Calculations on Cu$_2$CdGeS$_4$ in C2, no. 5 with r²SCAN yield a theoretical band gap of 0.8 eV. In experiments on Cu2CdGeS4 (Pmn21), the band gap is 2.04 eV (powder, external quantum efficiency edge).
With r²SCAN, we obtain for Hg$_3$Zn$_3$SSe$_5$ in P3m1, no. 156 (cell parameters taken from Hg$_3$Cd$_3$SSe$_5$) a theoretical band gap of 0.0 eV.
With HSE06+D3, we obtain for In2Al2STe3 in P3m1 (+2% biaxial strain in the (0001) plane, other dimensions held) a theoretical band gap of 1.0 eV.
Calculations on La2TaNbO8 in P2 (+1.5% shear strain between [100] and [010]) with evGW0@PBEsol yield a theoretical band gap of 5.8 eV.
Calculations on CO$_2$ in P4$_2$/mnm, no. 136 (pressure: 4 GPa) with GW (G₀W₀@PBE) yield a theoretical band gap of 10.1 eV.
With PBEsol, we obtain for NaBaZnSb in F$\bar{4}$3m, no. 216 (cell parameters taken from NaBaHgSb) a theoretical band gap of 0.7 eV.
With M05-2X, we obtain for Cd$_2$Ta$_2$O$_7$ in C2/m, no. 12 (cell parameters taken from Ca$_2$Ta$_2$O$_7$) a theoretical band gap of 7.8 eV. In the lab, unstrained Cd2Ta2O7 (Fd-3m) shows a band gap of 3.35 eV.
Calculations on Sr2CoWO6 in I4/m with LDA yield a theoretical band gap of 0.0 eV.
Calculations on Na$_2$SrSe$_2$ in P$\bar{3}$m1, no. 164 (biaxially strained by -1% in the (11$\bar{2}$0) plane) with PBEsol yield a theoretical band gap of 2.4 eV.
With r²SCAN, we obtain for Pd$_4$In$_3$ in I4/mmm, no. 139 a theoretical band gap of 0.0 eV.
With PBEsol, we obtain for MgLaPtIn$_3$ in Pmma, no. 51 (biaxially strained by -1.5% in the (001) plane) a theoretical band gap of 0.0 eV.
With GW (G₀W₀@r2SCAN), we obtain for HfO$_2$ in Pbcn, no. 60 (-1.5% axial strain in the [001] direction) a theoretical band gap of 6.8 eV. When unstrained HfO2 (phase not stated) is measured, the band gap is 5.65 eV (indirect).
With PBEsol, we obtain for Pd5AuBi4 in Immm (+2.25% shear strain between [010] and [001]) a theoretical band gap of 0.0 eV.
With HSE03, we obtain for MgIn$_2$Se$_4$ in R$\bar{3}$m, no. 166 a theoretical band gap of 1.2 eV.
Calculations on Na$_3$FeO$_4$ in I4/mmm, no. 139 with PBEsol+SOC (remark: not the ground state; doubtful: the gap is so narrow that the bands may be crossed or inverted) yield a theoretical band gap of 0.1 eV.
Calculations on C$_6$H$_{13}$ClN$_2$ in Cmc2$_1$, no. 36 (pressure: 2 GPa) with HSE06+D3(BJ) yield a theoretical band gap of 6.3 eV.
Calculations on Zr$_2$WGe$_2$ in P4/mbm, no. 127 with HSE06 yield a theoretical band gap of 0.0 eV.
With GW (G₀W₀@PBE), we obtain for scheelite-type CaMoO$_4$ ([110]–[001] shear strain: +6.75%) a theoretical band gap of 5.6 eV. In the lab, unstrained CaMoO4 (I41/a) shows a band gap of 4.76 eV (single crystal, optical absorption edge).
With HSE06, we obtain for In$_2$AlGaS$_4$ in C2, no. 5 (C2 site ordering, fraction of unlike pairs = 33%) a theoretical band gap of 1.2 eV.
Calculations on BaInGaO$_4$ in Imma, no. 74 with HSE06 yield a theoretical band gap of 2.9 eV.
With PBEsol+DMFT, we obtain for Ta$_3$Pd$_2$ in I4/mmm, no. 139 (biaxially strained by -3% in the (100) plane) a theoretical band gap of 0.0 eV.
With r²SCAN, we obtain for Cd5Mg2Te7 in R3m (-2.4% uniaxial strain along [0001]) a theoretical band gap of 1.5 eV.
With HSE06, we obtain for BaCuBiS$_3$ in P2$_1$/m, no. 11 (-0.75% axial strain in the [010] direction) a theoretical band gap of 1.9 eV.
With HSE12s, we obtain for AgCd2GaS4 in Pmn21 (-1.2% uniaxial strain along [001]) a theoretical band gap of 2.4 eV. In the lab, unstrained AgCd2GaS4 (Pmn21) shows a band gap of 2.15 eV (300 K).
Calculations on ordered In$_{0.5}$Ga$_{0.5}$Bi in R3m, no. 160 with PBEsol yield a theoretical band gap of 0.0 eV.
Calculations on MgHg$_2$Zn$_3$Te$_6$ in Pmm2, no. 25 (pressure: 2 GPa) with DSH+SOC yield a theoretical band gap of 1.6 eV.
Calculations on Sr3GeO in Pnma with sX-LDA yield a theoretical band gap of 0.4 eV.
With LDA, we obtain for C$_9$H$_6$FNO$_3$Se in P$\bar{1}$, no. 2 (cell parameters taken from C$_9$H$_6$FNO$_3$S) a theoretical band gap of 2.5 eV.
With HISS, we obtain for NiCu$_6$ in R$\bar{3}$, no. 148 a theoretical band gap of 0.0 eV.
With PBEsol, we obtain for Ti4PtNiAl6 in Imm2 (+1% biaxial strain in the (001) plane, other dimensions held) a theoretical band gap of 0.0 eV.
With HSE06, we obtain for Bi$_8$O$_8$Te$_3$S in P4/mmm, no. 123 ([110]–[001] shear strain: +4.5%) a theoretical band gap of 0.3 eV.
Calculations on CuBC4N4 in P-43m with v2-sregTM yield a theoretical band gap of 3.3 eV.